First-principles data

With MACE-MPA-0 (machine-learned potential), we obtain for HgFeRh4Al2 (P4/mmm) an atomic volume of 14.7 Å³ per atom.
Calculations on orthorhombic Mn2Rh4NiPd (Cmmm) with PET-OMat-S (machine-learned potential) yield an atomic volume of 13.6 Å³ per atom.
With DFT (r2SCAN), we obtain for rhombohedral Ge2Sn2S3Se (R-3m) an atomic volume of 22.6 Å³ per atom.
With rev-vdW-DF2, we obtain for trigonal TiSn2Pt2Se10 (P3m1) an atomic volume of 23.1 Å³ per atom.
With MACE-MPA-0 (machine-learned potential), we obtain for orthorhombic Hf2Nb3MoN6 (Amm2) (ε_biax = -3% in the (001) plane) an atomic volume of 10.6 Å³ per atom.
With DFT (PBEsol), we obtain for hexagonal YCsO2 (P6_3/mmc) an atomic volume of 20.2 Å³ per atom.
Calculations on hexagonal TiAgGa (P6_3/mmc) with MACE-MPA-0 (machine-learned potential) yield an atomic volume of 16.4 Å³ per atom.
With DFT (PBEsol), we obtain for CaAs (P63/mmc) (started as NiAs type) an atomic volume of 25.4 Å³ per atom. Experiment gives CaAs (P-62m) a volume of 26.39 Å³/atom (diffraction).